{"formula": "Cl5Hg7InS6", "sg": "P-1", "xc": "PBE+D3", "a-axis lattice constant [angstrom]": 7.443, "b-axis length [angstrom]": 10.457, "cell parameter along the c axis [angstrom]": 13.827, "unit-cell parameter α [°]": 109.13, "lattice parameter β [°]": 105.24, "lattice angle γ [°]": 93.56}
{"formula": "La5Ge3 (lanthanum germanide)", "sg": "P63/mcm", "xc": "revTPSS", "E_form [eV atom⁻¹]": -0.8}
{"formula": "Pb2MnO4 (lead manganese oxide)", "sg": "P-421c", "xc": "PBE", "remark": "in its own antiferromagnetic order", "total magnetic moment per atom [μB per atom]": 0.0}
{"formula": "CaGeO3 perovskite", "sg": "Pnma", "xc": "rVV10", "bulk modulus B [GPa]": 161, "lab value": "bulk modulus 198 GPa (orthorhombic GdFeO3-type perovskite, ceramic, ultrasonic measurement)"}
{"formula": "B2 FeTi", "xc": "PBE+D3", "elastic stiffness constant C33 [GPa]": 415, "elastic stiffness constant C44 [GPa]": 84.0, "elastic stiffness constant C66 [GPa]": 84.0, "lab value": "C44 74.9 GPa (B2 (CsCl type), ultrasonic resonance and velocity)"}
{"formula": "caesium bismuth bromide perovskite", "xc": "PBE0", "E_form [eV atom⁻¹]": -1.4}
{"formula": "lanthanum oxysulphate", "sg": "C2/c", "xc": "rVV10", "a-axis lattice constant [angstrom]": 14.477, "b-axis length [angstrom]": 4.318, "cell parameter along the c axis [angstrom]": 8.455, "lattice parameter β [°]": 107.11, "lab value": "a = 14.362, b = 4.288, c = 8.391 Å (single crystal, single-crystal diffraction, on the paper's own axes)"}
{"formula": "chalcopyrite manganese germanium phosphide", "xc": "PBE+D3", "remark": "D3 may have made this false", "V/N [Å3/atom]": 19}
{"formula": "C15 Co2Sc", "xc": "RPBE", "a-axis lattice constant [angstrom]": 6.970, "lab value": "a = 6.89 Å (diffraction)"}
{"formula": "Cu2CdSiS4", "sg": "Pmn21", "xc": "r²SCANh", "computed E_gap [eV]": 2.2, "lab value": "band gap 2.45 eV (orthorhombic)"}
{"formula": "chalcopyrite zinc tin diarsenide", "case": "on the r2SCAN+rVV10 structure", "xc": "PBE0", "computed smallest direct band-gap energy Eg,dir [eV]": 1.31, "lab value": "band gap 0.7 eV"}
{"formula": "orthorhombic disilver sulfate", "sg": "Fddd", "xc": "SCAN", "E_form [eV atom⁻¹]": -1.0, "lab value": "formation enthalpy -170.5 kcal/mol, or -1.0562 eV/atom (II, 298 K)"}
{"formula": "Ni31Si12 (nickel silicide)", "sg": "P321", "xc": "OFR2", "V/N [Å3/atom]": 11, "lab value": "volume 11.01 Å³/atom (diffraction)"}
{"formula": "Bi12SiO20", "sg": "I23", "xc": "SCAN", "V/N [Å3/atom]": 16, "lab value": "volume 15.63 Å³/atom (diffraction)"}
{"formula": "MnP-type iridium monosilicide", "xc": "r²SCAN", "E_form [eV atom⁻¹]": -0.7, "lab value": "formation enthalpy -134 kJ/mol (298 K)"}
{"formula": "fluorite-type strontium dichloride", "sg": "Fm-3m", "xc": "RPBE", "elastic stiffness constant C33 [GPa]": 59.3, "elastic stiffness constant C44 [GPa]": 6.2, "elastic stiffness constant C66 [GPa]": 6.2, "lab value": "C44 9.72 GPa (195 K, ultrasonic pulse echo)"}
{"formula": "aluminium nitride", "xc": "PBE+D3", "remark": "of the electrons alone, at long wavelengths", "refractive index n": 2.12, "optical birefringence": 0.0523, "lab value": "refractive index 2.2"}
{"formula": "scheelite-type barium molybdate(VI)", "sg": "I41/a", "xc": "r²SCAN", "E_form [eV atom⁻¹]": -2.8, "lab value": "formation enthalpy -1548 kJ/mol (scheelite, tetragonal, powder, 298.15 K, solution calorimetry)"}
{"formula": "hexagonal yttrium manganate", "sg": "P63cm", "xc": "PBE0", "a-axis lattice constant [angstrom]": 6.124, "cell parameter along the c axis [angstrom]": 11.385, "lab value": "a = 6.139, c = 11.39 Å (hexagonal)"}
{"formula": "TlInP2Se6", "sg": "P-1", "case": "on the r2SCAN+rVV10 structure", "xc": "HSE06", "computed E_gap [eV]": 2.2}
{"formula": "rock-salt chromium(III) nitride", "xc": "revPBE+D3", "remark": "in its own antiferromagnetic order", "total magnetic moment per atom [μB per atom]": 0.0}
{"formula": "C2GeTi3 MAX phase", "xc": "r²SCAN+rVV10", "bulk modulus B [GPa]": 192, "lab value": "bulk modulus 197 GPa (powder, diamond-anvil X-ray diffraction)"}
{"formula": "potassium lead chloride", "sg": "P21/c", "xc": "r²SCAN+rVV10, harmonic", "remark": "it relaxed far from the starting structure", "top Γ-point phonon frequency ν_max with the long-range dipole-dipole (LO-TO) correction [cm-1]": 231}
{"formula": "β-thorium disilicide", "xc": "vdW-DF3-opt2", "V/N [Å3/atom]": 20, "lab value": "volume 20.38 Å³/atom (diffraction)"}